Computed values

| compound | symmetry | system | method | theoretical smallest direct gap [eV] | experiment |
|---|---|---|---|---|---|
| tetragonal GeS2 | I-42d, No. 122 | - | GW (G0W0 from PBE) | 3.973 | - |
| zinc-blende InP | F-43m | -1.5% biaxial strain in the (001) plane | GW (G0W0 from PBE) | 1.200 | unstrained InP (cubic (-43m), F-43m): band gap = 1.35 eV |
| SrGaGeH | P3m1, No. 156 | (0001) biaxial strain, ε = +0.5% | DFT (PBEsol) | 0.313 | - |
| MgAl2O4 spinel | Fd-3m | -4.5% biaxial strain in the (001) plane | DFT (PBEsol) | 5.560 | - |
| InBPSb | R3m, No. 160 | (0001) biaxial strain, ε = +1.5% | HSE06@PBE | 1.156 | - |
| rock-salt SrTe | Fm-3m | +1.6% biaxial strain in the (001) plane, other dimensions held | GW (G0W0 from PBE) | 3.653 | unstrained SrTe (Fm-3m): smallest direct gap = 3.6 eV (optical spectroscopy) |
| CdTe | - | ε_[111] = -3%, uniaxial | PBE0 | 2.039 | unstrained CdTe (cubic, F-43m): band gap = 1.45 eV |
| 3C-SiC | F-43m | at 15 GPa | DFT (r2SCAN) | 5.148 | SiC (3C, F-43m) at ambient pressure: smallest direct gap = 6.0 eV (298 K) |
| InBN2 | P-4m2, No. 115 | (110) biaxial strain, ε = -0.5% | HSE06@PBE | 2.021 | - |
| antifluorite Li2Se | Fm-3m, No. 225 | - | HSE06@PBE | 4.415 | - |
| antiperovskite K3AuO | - | external pressure of 4.5 GPa | DFT (PBEsol) | 0.342 | - |
| AlN | F-43m, No. 216 | - | GW (G0W0 from PBE) | 5.768 | AlN (F-43m): smallest direct gap = 5.93 eV (film, spectroscopic ellipsometry) |
| NaCl-type BaTe | - | uniaxial ε_[001] = +1.5%, ε⊥ = 0 | PBE0@PBE | 3.299 | - |
| rocksalt BaS | Fm-3m, No. 225 | - | hybrid DFT (HSE06) | 3.279 | smallest direct gap = 3.94 eV (NaCl type, single crystal, 2 K, direct gap at X point) |
| O3-NaRhO2 | - | -4.5% biaxial strain in (0001), no Poisson relaxation | MS2 | 2.293 | unstrained NaRhO2 (R-3m): band gap = 1.8 eV (298 K, UV-vis diffuse reflectance) |
| GaAlN2 | R-3m, No. 166 | ε_[0001] = -0.8%, uniaxial | HSE06@PBE | 4.203 | - |